Computed values

DFT-r2SCAN gives S$_5$TaV (I4mm, No. 107) a volume of 31 Å³ per atom.

DFT-PBEsol gives IMgPZn (P3m1, No. 156) (external pressure of 4 GPa) a volume of 25 Å³ per atom.

DFT-PBEsol gives LiMnO$_2$ (P-1, No. 2) a volume of 9 Å³ per atom. When LiMnO2 (Pmmn) is measured, the volume is 9.17 Å³/atom (diffraction).

DFT-r2SCAN predicts that Cs$_3$I$_4$La$_3$Si$_2$ (Cc, No. 9) has a volume of 45 Å³ per atom.

DFT (LDA) predicts that O$_3$W (Pm-3m, No. 221) has a volume of 13 Å³ per atom. Measurements on O3W (P21/c) find a volume of 13.22 Å³/atom (diffraction).

PET-OMat-S (machine-learned potential) gives GeSiTaTi (Pmm2, No. 25) (uniaxially strained by +2% along [010]) a volume of 16 Å³ per atom.

PET-OMat-S (machine-learned potential) gives B2 HfPt a volume of 18 Å³ per atom. In experiments on it, the volume is 16.85 Å³/atom (diffraction).

DFT-PBE predicts that PbSb2P2I2 (R3m) has a volume of 29 Å³ per atom.

DFT-r2SCAN predicts that PbRu$_4$Si$_3$ (R3, No. 146) has a volume of 15 Å³ per atom.

DFT-PBEsol gives BiPd (P6$_3$/mmc, No. 194) a volume of 23 Å³ per atom. Experimentally, it has a volume of 22.04 Å³/atom (diffraction).

MACE-MPA-0 (machine-learned potential) predicts that Cu$_2$O$_4$Si (I4$_1$/amd, No. 141) (uniaxially strained by -1.5% along [001]) (remark: doubtful: it relaxed to a cell whose proportions differ from the given one's by over 8%) has a volume of 12 Å³ per atom.

MACE-MPA-0+D3(BJ) (machine-learned potential) gives In3ScO6 (R3) a volume of 13 Å³ per atom.

PW91 predicts that Ge$_3$Si$_3$Sn$_2$ (Cm, No. 8) has a volume of 25 Å³ per atom.

DFT (LDA) predicts that Al$_2$MgO$_6$Sn (R32, No. 155) has a volume of 9 Å³ per atom.

DFT (LDA) predicts that HfLi$_2$PbSe$_4$ (Pmm2, No. 25) (external pressure of 2 GPa) has a volume of 21 Å³ per atom.

PBE+U predicts that CoCs$_3$F$_9$Zn$_2$ (P6$_3$/mmc, No. 194) has a volume of 16 Å³ per atom.

DFT (LDA) gives Ga4PAs2Sb (R3m) a volume of 23 Å³ per atom.

DFT-r2SCAN gives F$_6$Na$_3$Sc (Fm-3m, No. 225) a volume of 14 Å³ per atom. When F6Na3Sc (P21/c) is measured, the volume is 13.20 Å³/atom (diffraction).

DFT-PBEsol predicts that Co$_2$GeNi$_6$Si$_3$ (P3m1, No. 156) has a volume of 11 Å³ per atom.

rev-vdW-DF2 predicts that AsSbSeTe$_2$ (Cm, No. 8) has a volume of 30 Å³ per atom.

optB88-vdW gives GeN$_4$Si$_2$ (Pm, No. 6) a volume of 11 Å³ per atom.

DFT-PBEsol gives Sn4GeSeTe4 (R3m) (+1.2% biaxial strain in the (0001) plane) a volume of 29 Å³ per atom.

PET-OMat-S (machine-learned potential) predicts that Fe$_8$Mo$_3$Ti (P3m1, No. 156) (uniaxially strained by -1.5% along [0001]) has a volume of 12 Å³ per atom.

DFT-r2SCAN gives Al$_3$Pt$_2$ (P-3m1, No. 164) (external pressure of 16 GPa) a volume of 15 Å³ per atom.

vdW-DF-C09 predicts that BiGa (Fm-3m, No. 225) has a volume of 26 Å³ per atom.

PBE+D3 predicts that Cd$_2$STe$_2$Zn (Imm2, No. 44) has a volume of 29 Å³ per atom.

SevenNet-l3i5 (machine-learned potential) predicts that SeTeZn$_2$ (R3m, No. 160) has a volume of 27 Å³ per atom.

DFT-r2SCAN predicts that CoNi$_4$Si$_{10}$ (I4/m, No. 87) (external pressure of 2.5 GPa) has a volume of 13 Å³ per atom.

DFT-PBEsol gives FH$_2$Y (P4/mmm, No. 123) a volume of 19 Å³ per atom.

DFT-PBEsol gives CTa (P3m1, No. 156) a volume of 14 Å³ per atom. Measurements on CTa (Fm-3m) find a volume of 11.04 Å³/atom (diffraction).

DFT-PBE predicts that AuLiO$_6$Ta$_2$ (R3, No. 146) has a volume of 12 Å³ per atom.

PBE+D3(BJ) gives Mo$_3$S$_3$Se$_5$W (P3m1, No. 156) a volume of 19 Å³ per atom.